Simulation summary

In the lab, CsMnBr3 (P63/mmc) shows an ordered moment of 3.5 μB (CsNiCl3 type, for Mn, 4.5 K). When hexagonal CsMnBr₃ (cesium manganese bromide) (P6₃/mmc) is calculated with r2SCAN+U+rVV10, the site-resolved spin magnetic moment of Mn is 4.54 μB. We ran r2SCAN+rVV10 on MnGeAs2 (I-42d) and found that its site-resolved spin magnetic moment of Mn is 4.06 μB. In experiments on Co2MnGe (Fm-3m), the ordered moment is 3.61 μB (for Mn, spin moment, neutron scattering). When Heusler Co₂MnGe is calculated with PBE, the site-resolved spin magnetic moment of Mn is 2.97 μB. As measured, MnO (Fm-3m) has an ordered moment of 4.7 μB (rock-salt, for Mn). When rock-salt MnO (Fm-3m) is calculated with BEEF-vdW, the site-resolved spin magnetic moment of Mn is 4.15 μB. Measurements on MnPS3 (C2/m) find an ordered moment of 4.43 μB (monoclinic layered, antiferromagnetic, for Mn, neutron powder diffraction). When MnPS3 (C2/m) is calculated with SCAN, the site-resolved spin magnetic moment of Mn is 4.34 μB. When MnPtSn (F-43m) is measured, the ordered moment is 3.52 μB (cubic half-Heusler, for Mn, 2 K, powder neutron diffraction). When half-Heusler MnPtSn (F4̄3m) is calculated with r2SCAN+D4, the site-resolved spin magnetic moment of Mn is 4.06 μB. As measured, MnPd (P4/mmm) has an ordered moment of 4.4 μB (for Mn, neutron diffraction). We ran AM05 on MnPd (Pm-3m) and found that its site-resolved spin magnetic moment of Mn is 3.60 μB. In the lab, Mn2Mo3O8 (P63mc) shows an ordered moment of 4.3 μB (for Mn, 4.2 K, neutron powder diffraction). We ran PBEsol on hexagonal Mn₂Mo₃O₈ (P6₃mc) and found that its site-resolved spin magnetic moment of Mn is 3.82 μB and its site-resolved spin magnetic moment of Mo is 0.02 μB. We ran LAK on Mn5Si3O12 (Ia-3d) and found that its site-resolved spin magnetic moment of Mn is 4.42 μB. When TbMnO3 (Pnma) is measured, the ordered moment is 3.95 μB (for Mn, the largest moment in an elliptical cycloid, at 12 K, by neutron diffraction, on a powder). We ran r2SCAN+D3 on orthorhombic TbMnO₃ (terbium manganite) (Pnma) (remark: 4f moments left out) and found that its site-resolved spin magnetic moment of Mn is 3.23 μB. Measurements on MnTe2 (Pa-3) find an ordered moment of 4.28 μB (for Mn, 4 K, neutron diffraction). When pyrite-type manganese ditelluride is calculated with r2SCAN+D3 (remark: D3 may have made this false), the site-resolved spin magnetic moment of Mn is 4.35 μB. In the lab, Mn3Si (Fm-3m) shows an ordered moment of 1.72 μB (D0_3, for Mn, 4.2 K, C site). We ran r2SCAN on Heusler-type trimanganese silicide and found that its site-resolved spin magnetic moment of Mn is 3.09 μB. As measured, Mn2VGa (Fm-3m) has an ordered moment of -1.28 μB (for Mn, 295 K, neutron diffraction at room temperature) and an ordered moment of 0.71 μB (for V, 295 K, neutron diffraction at room temperature). When Heusler Mn₂VGa is calculated with vdW-DF3-opt2, the site-resolved spin magnetic moment of Mn is 1.31 μB and the site-resolved spin magnetic moment of V is 0.67 μB. Experimentally, MnTiO3 (R-3) has an ordered moment of 4.55 μB (I, for Mn, neutron diffraction). When manganese titanate-I is calculated with HSE06+D3 (remark: D3 may have made this false), the site-resolved spin magnetic moment of Mn is 4.14 μB. We ran revTPSS on beta-manganese monoboride and found that its site-resolved spin magnetic moment of Mn is 1.82 μB. As measured, KMnF3 (Pm-3m) has an ordered moment of 5 μB (perovskite, for Mn). When cubic potassium manganese fluoride is calculated with PBEsol, the site-resolved spin magnetic moment of Mn is 4.06 μB. Experimentally, BaMnF4 (Cmc21) has an ordered moment of 4.8 μB (for Mn, neutron diffraction). We ran SCAN on orthorhombic BaMnF₄ (barium manganese fluoride) (Cmc2₁) and found that its site-resolved spin magnetic moment of Mn is 4.16 μB. When trigonal Mn₂ZnAs₂ (P3̄m1) is calculated with vdW-DF3-opt2, the site-resolved spin magnetic moment of Mn is 3.06 μB. Experiment gives MnI2 (P-3m1) an ordered moment of 4.6 μB (trigonal, for Mn, 1.3 K). When MnI2 (P-3m1) is calculated with rev-vdW-DF2, the site-resolved spin magnetic moment of Mn is 4.38 μB. Experimentally, MnGa4 (Im-3m) has an ordered moment of 0.8 μB (cubic PtHg4 type, for Mn, 1.5 K, neutron powder diffraction). When cubic MnGa₄ (Im3̄m) is calculated with r2SCANh, the site-resolved spin magnetic moment of Mn is 2.52 μB. As measured, MnPSe3 (R-3) has an ordered moment of 4.666 μB (layered rhombohedral, powder, for Mn, 15 K, neutron magnetic PDF). We ran RPBE on rhombohedral MnPSe₃ (manganese phosphorus triselenide) (R3̄) (remark: it relaxed far from the starting structure) and found that its site-resolved spin magnetic moment of Mn is 4.31 μB. Experimentally, MnNiSb (F-43m) has an ordered moment of 3.79 μB (for Mn, 15 K, polarized neutron scattering) and an ordered moment of 0.19 μB (for Ni, 15 K, polarized neutron scattering). When half-Heusler MnNiSb (F4̄3m) is calculated with r2SCAN+rVV10, the site-resolved spin magnetic moment of Mn is 3.85 μB and the site-resolved spin magnetic moment of Ni is 0.19 μB. Measurements on Mn3Ir (Pm-3m) find an ordered moment of 2.6 μB (L12 (AuCu3 type), for Mn). When L12 Mn₃Ir (Pm3̄m) is calculated with PBE0, the site-resolved spin magnetic moment of Mn is 4.27 μB. In experiments on Mn3O4 (I41/amd), the ordered moment is 3.17 μB (hausmannite, for Mn, 29 K, octahedral B' site). We ran r2SCAN+D3 on hausmannite (manganese(II,III) oxide) (remark: D3 may have made this false) and found that its site-resolved spin magnetic moment of Mn is 3.90 μB. As measured, MnAs (P63/mmc) has an ordered moment of 2.7 μB (NiAs type, powder, for Mn, 293 K, magnetic form factor extrapolated to zero scattering vector, neutron diffraction) and an ordered moment of 0.23 μB (NiAs type, for As, antiparallel to Mn moment, ferromagnetic state, neutron diffraction). We ran vdW-DF-cx on alpha-manganese arsenide and found that its site-resolved spin magnetic moment of Mn is 2.49 μB and its site-resolved spin magnetic moment of As is 0.09 μB. We ran HSE06 on tetragonal Pb₂MnO₄ (P4̄2₁c) and found that its site-resolved spin magnetic moment of Mn is 2.59 μB. In the lab, MnS (Fm-3m) shows an ordered moment of 5 μB (α, for Mn, low temperature, neutron diffraction). We ran B3LYP on α-manganese sulfide and found that its site-resolved spin magnetic moment of Mn is 4.41 μB. When MnCr2S4 (Fd-3m) is measured, the ordered moment is 4.7 μB (powder, for Mn, 4.2 K, neutron diffraction) and the ordered moment is 3 μB (for Cr, at 4.2 K, by neutron diffraction). We ran LDA on spinel manganese thiochromite (Fd3̄m) and found that its site-resolved spin magnetic moment of Mn is 3.35 μB and its site-resolved spin magnetic moment of Cr is 2.25 μB. As measured, MnSO4 (Cmcm) has an ordered moment of 4.8 μB (orthorhombic, for Mn, 4.2 K). We ran SCAN on α-manganese sulfate and found that its site-resolved spin magnetic moment of Mn is 4.20 μB. In experiments on BaMn2Sb2 (I4/mmm), the ordered moment is 3.83 μB (tetragonal ThCr2Si2-type, single crystal, for Mn, 6 K, single-crystal neutron diffraction). When tetragonal BaMn₂Sb₂ (I4/mmm) is calculated with rVV10, the site-resolved spin magnetic moment of Mn is 3.62 μB. We ran r2SCANh on L21 Ru₂MnGa and found that its site-resolved spin magnetic moment of Mn is 3.39 μB. When manganese germanium diphosphide chalcopyrite is calculated with vdW-DF2, the site-resolved spin magnetic moment of Mn is 3.56 μB.